Calculated properties

[DFT-LDA] hR24-tungsten triboride (No. 166), Al substituting for B (Al_B), 1/24 substitution: density of states N(E) averaged over approximately EF ± 0.4 eV = 0.115 states/eV per atom
[DFT (PBEsol)] orthorhombic iron monoboride (No. 62): density of states N(E) averaged over approximately EF ± 0.4 eV = 0.804 states/eV per atom, spin polarisation in the vicinity of the Fermi level = -66.81 %, maximum spin magnetic moment on a single atom = 1.167 μB; vs measured: ordered moment = 1.1 μB (for Fe, 4 K, magnetisation)
[r2SCAN meta-GGA] Ca5In (P4/mmm), neutral Ca vacancy (site 2 of 3), 24-atom cell: density of states N(E) averaged over approximately EF ± 0.4 eV = 0.900 states/eV per atom
[HSE06 hybrid DFT] hexagonal PdNbGe (No. 189), neutral Ge-site vacancy (V_Ge) (next to 6 Nb and 3 Pd), 27 atoms/cell: density of states N(E) averaged over approximately EF ± 0.4 eV = 0.477 states/eV per atom